Simulation summary

InAl3N4 (space group Pm) by TASK -> computed smallest direct gap 3.235 eV
SrSiF6 (strontium fluorosilicate) (space group R-3) by DD-RSH-CAM -> computed smallest direct gap 15.13 eV
Zn2SSe (space group P3m1), uniaxially strained by +2.25% along [0001], zero transverse strain by AM05 -> computed smallest direct gap 1.472 eV
MgGa2HfO6 (space group R3), ε_[11-20] = +2.4%, uniaxial by DFT (PBEsol) -> computed smallest direct gap 3.534 eV
Al5P3As2 (space group Cm), at a pressure of 2 GPa by DFT (PBEsol) -> computed smallest direct gap 1.688 eV
CdHgZn2Se4 (space group P3m1), at a pressure of 2 GPa by DD-r2SCANH -> computed smallest direct gap 1.406 eV
AgInSeTe (space group I2_12_12_1) by hybrid DFT (HSE06) -> computed smallest direct gap 0.931 eV
TiO2 (titania) (space group I4/mmm) by vdW-DF2 -> computed smallest direct gap 3.092 eV [expt.: TiO2 (anatase, I41/amd): smallest direct gap = 3.98 eV (experiment quoted from earlier work)]
AgGaGeSe4 (space group I-4) by PBEsol0 -> computed smallest direct gap 2.766 eV [expt.: Ag0.5Ga0.5Ge0.5Se2 (alloy, I-42d): band gap = 1.86 eV]
Cd2HgSeTe2 (space group Cm), strained +2.25% in shear between [001] and [010] by DFT (PBEsol) (remark: doubtful: the gap is so narrow that the bands may be crossed or inverted) -> computed smallest direct gap 0.072 eV
CaSnAs2O8 (space group C2/m), keeping the CaSnP2O8 lattice by DD-RSH-CAM -> computed smallest direct gap 7.019 eV
LaAu5F8 (space group I-4m2) by DFT (r2SCAN) -> computed smallest direct gap 1.428 eV
SrBr2 (space group P42/mnm) by DD-r2SCANH -> computed smallest direct gap 7.251 eV
Cs4Li4PoTe3 (space group I4mm) by DFT (r2SCAN) -> computed smallest direct gap 2.695 eV
GaB2P3 (space group Imm2) by MS2 -> computed smallest direct gap 1.102 eV
SiC (space group Imm2), at 8 GPa by B3LYP -> computed smallest direct gap 3.189 eV [expt.: SiC (3C, F-43m) at ambient pressure: smallest direct gap = 6.0 eV (298 K)]
Ga2AlN3 (space group I-4m2), (110) in-plane biaxial strain of -1.5% by DD-RSH-CAM -> computed smallest direct gap 4.389 eV [expt.: Ga2AlN3 (alloy, P63mc): band gap = 4.09 eV (film, photoluminescence peak)]
AgNCO (space group Cmcm) by PBE0 -> computed smallest direct gap 4.205 eV
NaSe (sodium diselenide) (space group Cmce) by DFT (PBEsol) -> computed smallest direct gap 1.014 eV
half-Heusler ZrIrAs by DFT (PBEsol) -> computed smallest direct gap 0.470 eV
FrCs3Cl4 (space group Cmmm) by hybrid DFT (HSE06) -> computed smallest direct gap 5.922 eV, shear modulus (Hill average) 6.15 GPa, Young's modulus (Hill average) 15.90 GPa, Poisson's ratio (Hill average) 0.292, longitudinal speed of sound in a polycrystal 2.421 km/s, transverse speed of sound in a polycrystal 1.312 km/s
In3AlN3As (space group Cm) by DFT (PBEsol) (remark: doubtful: the gap is so narrow that the bands may be crossed or inverted) -> computed smallest direct gap 0.125 eV
Rb2KAu3Bi2 (space group R-3m), at 3 GPa by hybrid DFT (HSE06) -> computed smallest direct gap 1.444 eV
HfSeH2 (space group R3m), keeping the HfSH2 lattice by PBEsol0 -> computed smallest direct gap 1.745 eV
SrO (strontia) (space group P6_3/mmc) by DFT (PBEsol) -> computed smallest direct gap 3.090 eV [expt.: SrO (NaCl type, Fm-3m): smallest direct gap = 5.79 eV (single crystal, 2 K, direct gap at X point)]
zinc-blende GaN (space group F-43m) by DFT (r2SCAN) -> computed smallest direct gap 2.123 eV [expt.: band gap = 3.23 eV (zincblende, direct, modulated photoreflectance)]
Ga3AlAs4 (space group R3m) by DFT (r2SCAN) -> computed smallest direct gap 1.170 eV [expt.: Ga0.75Al0.25As (alloy, F-43m): band gap = 1.81 eV (film, 300 K, direct, reflectivity)]
Zn4As2IBr (space group I-4) by hybrid DFT (HSE06) -> computed smallest direct gap 2.200 eV
CdZnS2 (space group Pmn21), on the lattice of HgZnS2 by hybrid DFT (HSE06) -> computed smallest direct gap 2.485 eV
MgCdS2 (space group P-4m2) by DFT (r2SCAN) -> computed smallest direct gap 2.630 eV
β-beryllium nitride by TASK -> computed smallest direct gap 6.184 eV [expt.: Be3N2 (Ia-3): band gap = 3.8 eV (film, ellipsometry)]
MgCdHg2Se4 (space group Pm) by DFT (LDA) (remark: doubtful: the gap is so narrow that the bands may be crossed or inverted) -> computed smallest direct gap 0.097 eV